Calculated properties

Calculations on MgS2SeZn2 (Imm2) (on the lattice of CdZn2S2Se) with HSE06 hybrid DFT yield a calculated energy gap of 3.05 eV. Calculations on CaAg3Ga2 (Cmmm) (-2% biaxial strain in the (001) plane) with MACE-MPA-0 (machine-learned potential) yield a cell volume per atom of 19.7 Å³ per atom. Calculations on InNb3Zn2 (P4/mmm) (on the lattice of Hf3Zn2In) with r2SCAN meta-GGA (remark: without LO-TO splitting) yield an ω_max(Γ) of 204 cm-1. With MACE-MPA-0 (machine-learned potential), we obtain for Ge2MgRu2 (I4/mmm) a frequency of the lowest Γ-point optical mode (negative values denote imaginary frequencies) of 85.54 cm-1. Calculations on B6Nb2W (R-3m) with rSCAN yield a mean density of states in a window of roughly ±0.2 eV centred on E_F of 0.395 states/eV per atom. With r2SCAN meta-GGA, we obtain for Ge4SSe4Sn (R3m) (+2.25% uniaxial strain along [1-100]) a cell volume per atom of 24.2 Å³ per atom. With r2SCAN+D3(BJ), we obtain for H2InI3Br2 (P1) (remark: doubtful) a m_h* (harmonic average over directions) of 2.182 mₑ. With rVV10, we obtain for AuBCa (P-6m2) a mean density of states in a window of roughly ±0.2 eV centred on E_F of 0.651 states/eV per atom. Calculations on CoGeTi (P-62m) (-1.2% uniaxial strain along [11-20]) with GGA-PBEsol yield a mean density of states in a window of roughly ±0.2 eV centred on E_F of 0.790 states/eV per atom, a spin polarization near the Fermi level of 2.89 %, a largest local magnetic moment (spin contribution) of 0.064 μ_B, an energy difference ΔE with respect to the unstrained lattice of 1.318 meV atom⁻¹ and an axial stress under uniaxial loading (tensile positive) of -2.601 GPa. Calculations on AlC2Ta2Zr3 (P3m1) with GGA-PBEsol yield a cell volume per atom of 16.2 Å³ per atom. With vdW-DF-cx, we obtain for Mg3O4Zn (P-6m2) (+2% uniaxial strain along [11-20]) an energy difference ΔE with respect to the unstrained lattice of 0.885 meV atom⁻¹ and an axial stress under uniaxial loading (tensile positive) of 1.417 GPa. Calculations on indium tantalate (F-43m) with MACE-MPA-0+D3(BJ) (machine-learned potential) yield a cell volume per atom of 29.8 Å³ per atom. When InTaO4 (P2/c) is measured, the volume is 11.98 Å³/atom (diffraction). Calculations on 2H-aluminum phosphide (+0.8% biaxial strain in the (0001) plane) with AM05 yield a cell volume per atom of 20.7 Å³ per atom. With r2SCAN+D3(BJ), we obtain for Ca4BiTeSBr (I-4m2) a largest normal-mode wavenumber at the simulation cell's Brillouin-zone center of 225.1 cm-1. With r2SCAN meta-GGA, we obtain for AsGa2In2P3 (Cmm2) a cell volume per atom of 23.5 Å³ per atom. Calculations on NiCu2Si (I-4m2) with r2SCAN meta-GGA yield a formation enthalpy of -0.18 eV/atom.